Simulation summary

* Heusler NbCo$_2$Al (Fm-3m), at 8 GPa: GAM atomic volume 12.7 A^3/atom
* TiPd (P4/nmm): OFR2 atomic volume 15.5 A^3/atom [experiment: TiPd (Pm-3m): volume = 16.08 Å³/atom (diffraction)]
* CoNi$_3$GeSi$_3$ (R3): hybrid DFT (HSE06) atomic volume 11.2 A^3/atom
* Zr2TiSe3Te3 (P3m1): r²SCAN+D3(BJ) atomic volume 27.0 A^3/atom
* MoWAl$_6$ (C2/m): MACE-MPA-0 (machine-learned potential) (remark: doubtful: it relaxed to a cell whose proportions differ from the given one's by over 8%) atomic volume 14.4 A^3/atom
* Ca3SiO (Pnma), at 3 GPa: PET-OMat-S (machine-learned potential) atomic volume 20.2 A^3/atom [experiment: Ca3SiO (Pnma) at ambient pressure: volume = 20.98 Å³/atom (diffraction)]
* AlGa3Te3Se (Cm), -0.5% biaxial strain in the (001) plane: rev-vdW-DF2 atomic volume 29.1 A^3/atom
* Hg$_2$MgSTe$_2$ (I-4m2), +0.5% biaxial strain in the (110) plane: DFT (r2SCAN) atomic volume 31.7 A^3/atom
* ZnAl2GeN4 (I-42m): DFT (LDA) atomic volume 10.6 A^3/atom
* MnGa2SbO8 (Cmmm), at 5 GPa: DFT (PBEsol) atomic volume 10.0 A^3/atom
* MgCd$_2$Te$_3$ (Cm), Cm order: hybrid DFT (HSE06) atomic volume 34.8 A^3/atom
* FePt$_2$Ni (P4/mmm): PET-OMat-S (machine-learned potential) atomic volume 13.7 A^3/atom